Computed values

Compound & Symmetry & System & measured & Method & Remark & Result \\
\hline
Cs$_2$LiScCl$_6$(01-12) surface & R-3m & - & - & r2SCAN & - & surface formation energy 0.16 J/m^2 \\
Ca$_4$AsCl$_5$ & Cmmm & - & - & r2SCAN & - & G 16 GPa; tensile modulus 42 GPa \\
C$_4$H$_2$O$_2$SCl$_2$ & C2/c & - & volume 15.96 Å³/atom (296 K, diffraction) & r2SCAN+rVV10 & - & average volume per atom 14.6 Å3/atom \\
TlTb$_4$Te$_3$ & P2/c & - & - & r2SCAN+rVV10 & - & formation energy per atom -1.36 eV per atom \\
eta-carbide W$_3$Mn$_3$C & - & - & - & r2SCAN & - & calculated E$_g$ 0.00 eV \\
Hf2ZnB2 & P-6m2 & (0001) surface & - & r2SCAN & - & surface formation energy 1.75 J/m^2 \\
Ba$_6$Y$_2$Ga$_4$O$_{15}$ & P2/c & - & - & r2SCAN & - & formation energy per atom -2.89 eV per atom \\
Ti$_5$S$_4$ & I4/m & - & - & r2SCAN & - & crystallographic density D$_x$ 4.12 g/cm3; energy above the lowest-energy combination of other phases 84 meV per atom; cohesive energy 5.34 eV per atom; electronic DOS g(E$_F$) 0.82 per eV per atom \\
Fe5Co6Ge & Immm & (011) surface & - & r2SCAN & - & electron work function 4.34 eV \\
TmNiI & P-3m1 & - & - & r2SCAN+rVV10 & 4f moments left out; the magnetic order is undecided & maximum atomic magnetic moment μ$_{max}$ 0.14 μ_B; magnetic polarization J 0.02 T; magnitude of the spin polarization at the Fermi level 66 %; energy advantage of parallel spin alignment over the best alternative arrangement 0.0 meV per magnetic atom \\
defect chalcopyrite MnGa$_2$Se$_4$ & - & - & band gap 2.67 eV (defective chalcopyrite, single crystal, 0 K, temperature-dependent optical absorption) & r2SCAN+DMFT at 600 K, paramagnetic & - & largest instantaneous local magnetic moment along one axis from DMFT 4.81 μ_B; largest long-lived local moment along one axis in paramagnetic DMFT 4.78 μ_B; calculated energy gap of the paramagnetic state from dynamical mean-field theory 2.13 eV \\
beta-BiFeO3 & Pnma & - & BiFeO3 (R3c): Néel temperature 370 °C (G-type) & HSE06 fit to orders, Monte Carlo & - & antiferromagnetic ordering temperature T_N by HSE06 total-energy mapping 458 K \\
Sr2Fe4GeP3 & Amm2 & - & - & r2SCAN & - & crystallographic density D$_x$ 5.16 g/cm3; energy above the lowest-energy combination of other phases 56 meV per atom; cohesive energy 4.25 eV per atom; electronic DOS g(E$_F$) 0.51 per eV per atom \\
ullmannite-type IrSbSe & P213 & light: sun, lifetime: 1, gap: G0W0, bands: semilocal & - & G0W0@r2SCAN, with r2SCAN's spin-orbit correction & - & calculated absorber band gap in the cell 1.67 eV \\
C54 TiSi$_2$(131) surface & - & - & TiSi2 (Fddd): work function 3.95 eV & r2SCAN & - & electron work function 4.14 eV \\
LiIr$_2$O$_6$ & P321 & - & - & r2SCAN & the magnetic order is undecided & maximum atomic magnetic moment μ$_{max}$ 0.26 μ_B; magnetic polarization J 0.00 T; magnitude of the spin polarization at the Fermi level 1 %; energy advantage of parallel spin alignment over the best alternative arrangement -2 meV per magnetic atom \\
Fe$_2$Pt & I4$_1$/amd & - & - & r2SCAN+DMFT at 600 K with a fixed double counting, paramagnetic & - & PM-state E$_{gap}$ (DMFT) 0.0 eV; largest instantaneous local magnetic moment along one axis from DMFT 2.61 μ_B; largest long-lived local moment along one axis in paramagnetic DMFT 2.20 μ_B \\
A15 V$_3$Si(210) surface & - & - & V3Si (A15 (beta-tungsten structure), Pm-3n): work function 4.4 eV ((001) face, previous measurement quoted) & r2SCAN & - & electron work function 4.35 eV \\
Hf$_3$V$_2$Ga$_6$ & Pmmn & - & - & r2SCAN & - & K$_0$ 123 GPa \\
CoTiO$_3$ & R3c & - & - & r2SCAN+U & - & K$_0$ 194 GPa \\
Tl$_3$S$_2$ & P2$_1$/m & start: r²SCAN & - & GW (G0W0@r2SCAN) & - & calculated E$_g$ 1.32 eV \\
Magnéli phase V$_4$O$_7$ & - & - & - & r2SCAN+U+rVV10 & - & crystallographic density D$_x$ 4.73 g/cm3; energy above the lowest-energy combination of other phases -1 meV per atom \\
CaB$_2$C$_6$ & P6/mmm & - & - & r2SCAN & - & average volume per atom 11.5 Å3/atom \\
NaSi2N3 & Cmc21 & (110) surface & - & r2SCAN+rVV10 & - & surface formation energy 1.74 J/m^2 \\